According to SevenNet-0 (machine-learned potential), V3HfN4 in P4/mmm, no. 123 has a second-order elastic constant C11 of 340.6 GPa, a second-order elastic constant C12 of 326.7 GPa, a second-order elastic constant C13 of 265.9 GPa, a second-order elastic constant C33 of 503.1 GPa and a second-order elastic constant C44 of -79.56 GPa.
At the PET-OMAD-S (machine-learned potential) level, ScYB4 in Pmmm, no. 47 shows a θ_D from elastic constants of 871.4 K.
At the DFT (PBEsol) level, AlGa2InP4 in P-4m2, no. 115 (remark: without LO-TO splitting) shows a highest phonon wavenumber at q = 0 (without LO–TO splitting) of 437 cm^-1.
At the rVV10 level, zinc-blende AlAs in F-43m shows a volume of 23.9 Å3/atom. In experiments on AlAs (F-43m), the volume is 22.67 Å³/atom (diffraction).